DFT results

r2SCAN meta-GGA predicts that YAu6 (R-3) (no spin) has a formation enthalpy of -0.4 eV atom⁻¹. r2SCAN meta-GGA gives CaMgPb2 (Fm-3m) a formation enthalpy of -0.4 eV atom⁻¹. r2SCAN meta-GGA gives rhombohedral sodium niobium oxide (R3c) a formation enthalpy of -2.7 eV atom⁻¹. In experiments on NaNbO3 (orthorhombic perovskite, Pbcm), the formation enthalpy is -1299 kJ/mol (powder, 298 K, oxide melt solution calorimetry with thermochemical cycle). HSE06 hybrid DFT predicts that NaCl-type ytterbium(II) sulfide has a formation enthalpy of -2.3 eV atom⁻¹. When it is measured, the formation enthalpy is -97.9 kcal/mol (298 K). r2SCAN meta-GGA gives bismuth(I) bromide (Cmcm) a formation enthalpy of -0.5 eV atom⁻¹. r2SCAN meta-GGA predicts that Th5In3 (I4/mcm) has a formation enthalpy of -0.3 eV atom⁻¹. r²SCAN+rVV10 gives Sr3Sc2O5I2 (I4/mmm) a formation enthalpy of -3.2 eV atom⁻¹. DFT (PBEsol) gives Ti4AlSiC2 (P-6m2) a formation enthalpy of -0.8 eV atom⁻¹. r2SCAN meta-GGA predicts that Pa3Mo (Fm-3m) has a formation enthalpy of 0.3 eV atom⁻¹. HSE06 hybrid DFT gives BaPbTi2O6 (P4mm) a formation enthalpy of -2.8 eV atom⁻¹. r²SCAN+rVV10 gives Li4ThGe2 (R-3m) a formation enthalpy of -0.5 eV atom⁻¹. r2SCAN meta-GGA gives CaTiSi2O7·3H2O (P1) a formation enthalpy of -2.2 eV atom⁻¹. r²SCAN+rVV10 gives Zn3AlAsTe3 (R3m) a formation enthalpy of -0.5 eV atom⁻¹. r2SCAN meta-GGA gives Ta2WH3 (Cccm) a formation enthalpy of 0.0 eV atom⁻¹. HSE06 hybrid DFT predicts that Na2LuScO4 (P2/m) has a formation enthalpy of -2.9 eV atom⁻¹. rev-vdW-DF2 gives In2(NO2)Cl5 (P1) a formation enthalpy of -1.0 eV atom⁻¹. r2SCAN meta-GGA gives Na2ZnAlH2 (R3m) a formation enthalpy of -0.1 eV atom⁻¹. r2SCAN meta-GGA predicts that BaAu2Si2 (I4/mmm) has a formation enthalpy of -0.4 eV atom⁻¹. DFT-LDA gives Cs2K4Au3S2 (Immm) a formation enthalpy of -0.7 eV atom⁻¹. r2SCAN meta-GGA gives boron orthophosphate (P2/c) a formation enthalpy of -2.5 eV atom⁻¹. r²SCAN+rVV10 gives MgCd (Pm-3m) a formation enthalpy of -0.1 eV atom⁻¹. In the lab, MgCd (B19, Pmma) shows a formation enthalpy of -16.3 kJ/mol. r2SCAN meta-GGA gives TlInPb2 (P4/mmm) a formation enthalpy of 0.0 eV atom⁻¹. r2SCAN meta-GGA gives LiTe2 (P-3m1) a formation enthalpy of -0.3 eV atom⁻¹. r2SCAN meta-GGA gives Sr2CuNS (P4/mmm) a formation enthalpy of -1.2 eV atom⁻¹.